| Formula | Space group | System | expt. | Theory | Remark | Highest zone-center phonon frequency [cm-1] |
|---|---|---|---|---|---|---|
| InScLu | P4/nmm | - | - | PET-OMAD-S (machine-learned potential) | without LO-TO splitting | 221 |
| SnIn2ZnP4 | I-42m | - | - | LDA | without LO-TO splitting | 360 |
| Ga4CO4 | I-4 | - | - | HISS | without LO-TO splitting | 816 |
| AlTiSe | P4/nmm | lattice fixed to that of ZrAlSe | - | GGA-PBEsol | without LO-TO splitting | 384 |
| NbFePb2O6 | P4/mmm | - | - | PET-OMat-S (machine-learned potential) | without LO-TO splitting | 684 |
| Pt2Ta | Immm | - | - | LDA | without LO-TO splitting | 176 |
| 2H-TaSe2 | P63/mmc | +3.38% shear strain between [1-100] and [0001] | - | r2SCAN+D3(BJ) | without LO-TO splitting | 267 |
| α-WCl6 | - | at a pressure of 8 GPa | WCl6 (R-3) at ambient pressure: highest zone-centre phonon 409 cm⁻¹ (powder, 295 K, FT-Raman) | HSE06+D3 | without LO-TO splitting | 453 |